Calculated properties

Q: What does HISS+SOC give for CsHS in P2$_{1}$/m, no. 11?
A: The computed electronic band gap is 4.69 eV.

Q: What does DSH give for Al$_{3}$GaIn$_{2}$N$_{6}$ in P31m, no. 157?
A: The computed electronic band gap is 3.21 eV.

Q: What does HISS give for Lu2AsBi in R-3m?
A: The computed electronic band gap is 0.00 eV.

Q: What does GW (G₀W₀@r²SCAN) give for YCuS2 in P2/m?
A: The computed electronic band gap is 1.92 eV.

Task: estimate the hybrid DFT (HSE06) result for OPo$_{2}$Rb$_{6}$ in P-3m1, no. 164.
Answer: computed electronic band gap 1.98 eV

Q: What does PBEsol+DMFT give for Al$_{2}$FeMn in P4/mmm, no. 123 (+2% biaxial strain in the (100) plane, other dimensions held)?
A: The computed electronic band gap is 0.00 eV.

Q: What does DFT (PBEsol) give for RuTa$_{5}$ in C2/m, no. 12?
A: The computed electronic band gap is 0.00 eV.

Q: What does hybrid DFT (HSE06) give for Zr6WPt in I4/mmm?
A: The computed electronic band gap is 0.00 eV.

Measurements on CdGa2S4 (I-4) find a band gap of 3.44 eV.
Q: What does HSE06@PBE give for cadmium thiogallate (CdGa$_{2}$S$_{4}$)?
A: The computed electronic band gap is 3.27 eV.

Q: What does hybrid DFT (HSE06) give for ordered CuZn2Ge0.5Si0.5 in P-6m2, hexagonal?
A: The computed electronic band gap is 0.00 eV.

Task: estimate the DFT (r2SCAN) result for Be$_{2}$S$_{4}$SeZn$_{3}$ in I-4m2, no. 119.
Answer: computed electronic band gap 3.33 eV

Task: estimate the SCAN result for BrCs$_{2}$I$_{3}$Pb in Immm, no. 71 (-0.8% biaxial strain in the (001) plane).
Answer: computed electronic band gap 2.04 eV